Simulation summary

Calculations on rhombohedral Pb₃SSnTe₃ (R3m) (+1% uniaxial deformation along [0001]) with hybrid DFT (HSE06) yield a calculated smallest valence-to-conduction band gap at the same k-point of 0.938 eV, a strain energy of 0.296 meV per atom and a uniaxial stress (tension positive) of 0.280 GPa.
With hybrid DFT (HSE06), we obtain for trigonal O₂SSc₂ (P3̄m1) (biaxial ε_∥ = -1.5%, (0001) plane) a calculated smallest valence-to-conduction band gap at the same k-point of 3.949 eV.
Experimentally, GeSe (Pnma) has a smallest direct gap of 1.15 eV (single crystal, room-temperature absorption). With sX-LDA, we obtain for trigonal GeSe (P3m1) a calculated smallest valence-to-conduction band gap at the same k-point of 1.319 eV.
With r2SCAN+rVV10, we obtain for tetragonal CGe₂Hf₃Pt₃ (I4̄m2) (keeping the Ti₃Pt₃Ge₂C lattice) a calculated smallest valence-to-conduction band gap at the same k-point of 0.460 eV.
With hybrid DFT (HSE06), we obtain for tetragonal Al₃NP₂ (P4̄m2) a calculated smallest valence-to-conduction band gap at the same k-point of 2.663 eV.
With M06-2X, we obtain for monoclinic CdCu₂S₂Se₂Sn (C2) (biaxial ε_∥ = +1.5%, (001) plane) a calculated smallest valence-to-conduction band gap at the same k-point of 3.603 eV.
Calculations on trigonal Cd₃Se₂Te (P3m1) with PBEsol+D3 yield a calculated smallest valence-to-conduction band gap at the same k-point of 0.233 eV.
Experiment gives Li2MgSnSe4 (orthorhombic diamond-like, Pmn21) a band gap of 2.62 eV (powder, 300 K, UV-vis-NIR diffuse reflectance). With rMGGAC, we obtain for Li2MgSnSe4 (I-4) (remark: doubtful: the run may have ended in a false, metastable or unconverged electronic or spin state) a calculated smallest valence-to-conduction band gap at the same k-point of 2.841 eV.
In experiments on GaSe (P63mc), the band gap is 3.5 eV (film, 1 layer, 77 K, scanning tunnelling spectroscopy). Calculations on 4H-GaSe (+1% uniaxial deformation along [11̄00]) with r2SCAN0 yield a calculated smallest valence-to-conduction band gap at the same k-point of 2.638 eV.
As measured, unstrained O2Sn (P42/mnm) has a band gap of 3.59 eV. Calculations on orthorhombic O₂Sn (Pbca) (biaxial ε_∥ = +0.5%, (001) plane) with r2SCAN+rVV10 yield a calculated smallest valence-to-conduction band gap at the same k-point of 1.605 eV.
With hybrid DFT (HSE06), we obtain for cubic O₈Sr₆Zr (Fm3̄m) (under 6 GPa pressure) a calculated smallest valence-to-conduction band gap at the same k-point of 5.466 eV.
With hybrid DFT (HSE06), we obtain for tetragonal As₂Ga₄SeSn (I4̄2m) a calculated smallest valence-to-conduction band gap at the same k-point of 0.822 eV and a direction-averaged hole mass m_h (harmonic mean) of 0.167 m₀.
With rVV10, we obtain for monoclinic Br₃Hg₂I (Cm) (under 0.5 GPa pressure) a calculated smallest valence-to-conduction band gap at the same k-point of 1.223 eV.
Calculations on PbCd3Se3Te (Pmm2) (-3% biaxial strain in the (010) plane) with hybrid DFT (HSE06) yield a calculated smallest valence-to-conduction band gap at the same k-point of 1.996 eV.
With hybrid DFT (HSE06), we obtain for rhombohedral SSe₃TeZn₅ (R3m) a calculated smallest valence-to-conduction band gap at the same k-point of 1.347 eV.
Calculations on cristobalite-type AlO₄P (I4̄) (+1.5% uniaxial deformation along [100]) with N12-SX yield a calculated smallest valence-to-conduction band gap at the same k-point of 7.642 eV, a strain energy of 0.131 meV per atom and a uniaxial stress (tension positive) of 0.763 GPa.
With LC-ωPBE, we obtain for Si2C3 (C2/m) a calculated smallest valence-to-conduction band gap at the same k-point of 7.769 eV.
With WC, we obtain for BaZrAs2O8 (P-3) a calculated smallest valence-to-conduction band gap at the same k-point of 4.046 eV.
Calculations on rhombohedral B₂CdO₆Si (R3̄) (keeping the CdB₂GeO₆ lattice) with hybrid DFT (HSE06) yield a calculated smallest valence-to-conduction band gap at the same k-point of 5.731 eV.
Calculations on tetragonal GaInNa₂Te₄ (I4̄2m) with TPSSh yield a calculated smallest valence-to-conduction band gap at the same k-point of 1.289 eV.
With hybrid DFT (HSE06), we obtain for monoclinic I₄LiRb₂Tl (P2/m) a calculated smallest valence-to-conduction band gap at the same k-point of 4.149 eV.
Calculations on MgSiAsP (I212121) with hybrid DFT (HSE06) yield a calculated smallest valence-to-conduction band gap at the same k-point of 1.890 eV.
Calculations on orthorhombic Ca₂GeMg₂Si (Pmc2₁) (keeping the Sr₂Mg₂SiGe lattice) with hybrid DFT (HSE06) yield a calculated smallest valence-to-conduction band gap at the same k-point of 0.398 eV.
With DD-r2SCANH, we obtain for trigonal Cd₄SSeTe₂ (P3m1) a calculated smallest valence-to-conduction band gap at the same k-point of 1.286 eV.
With hybrid DFT (HSE06), we obtain for cubic Ag₃FO₄S (P4̄3m) (under 4 GPa pressure) a calculated smallest valence-to-conduction band gap at the same k-point of 3.797 eV.
When FLaS (P4/nmm) is measured, the band gap is 2.8 eV (optical absorption edge). With B1WC, we obtain for rhombohedral FLaS (R3̄m) a calculated smallest valence-to-conduction band gap at the same k-point of 4.084 eV.
With DFT (PBEsol), we obtain for monoclinic Bi₂CsRbS₄ (C2) a calculated smallest valence-to-conduction band gap at the same k-point of 1.870 eV.
With vdW-DF, we obtain for rhombohedral InO₃Sb (R3c) a calculated smallest valence-to-conduction band gap at the same k-point of 2.685 eV.
With DD-r2SCANH, we obtain for tetragonal CsInSe₂ (I4̄m2) a calculated smallest valence-to-conduction band gap at the same k-point of 2.515 eV.
With DFT (PBEsol), we obtain for MgCdHg3S5 (R3m) (-4.5% biaxial strain in the (10-10) plane, other dimensions held) a calculated smallest valence-to-conduction band gap at the same k-point of 0.217 eV.
With B3PW91, we obtain for Sr2CdO3 (I4/mmm) a calculated smallest valence-to-conduction band gap at the same k-point of 3.548 eV.
Measurements on unstrained Cu2S3Si (Cc) find a band gap of 2.56 eV (powder). Calculations on orthorhombic Cu₂S₃Si (Cmc2₁) (biaxial ε_∥ = -3%, (001) plane) with DFT (r2SCAN) yield a calculated smallest valence-to-conduction band gap at the same k-point of 1.514 eV.